{"formula": "rock-salt SrTe", "sg": "Fm-3m", "case": "-0.8% biaxial strain in the (001) plane", "xc": "HSE06@PBE", "computed smallest direct gap [eV]": 3.186, "lab value": "unstrained SrTe (Fm-3m): smallest direct gap = 3.6 eV (optical spectroscopy)"}
{"formula": "Hf2TiN3", "sg": "P-3m1, no. 164", "case": "in the unit cell of Hf2ZrN3", "xc": "PBEsol", "mean distance to the nearest neighbour [Å]": 2.246, "mean distance from the Ti site to its 6 nearest neighbours [Å]": 2.229}
{"formula": "zinc-blende AlP", "sg": "F-43m, no. 216", "case": "uniaxial [001] strain of -2%", "xc": "PBE", "computed smallest direct gap [eV]": 3.032, "lab value": "unstrained AlP (F-43m): smallest direct gap = 3.62 eV"}
{"formula": "NiSi3P4", "sg": "I-42m, no. 121", "case": "biaxially strained by +1% in the (001) plane", "xc": "PET-MAD-S 1.6+D3(BJ) (machine-learned potential)", "energy relative to the unstrained cell [meV/atom]": 1.378, "mean in-plane stress, positive in tension [GPa]": 1.278}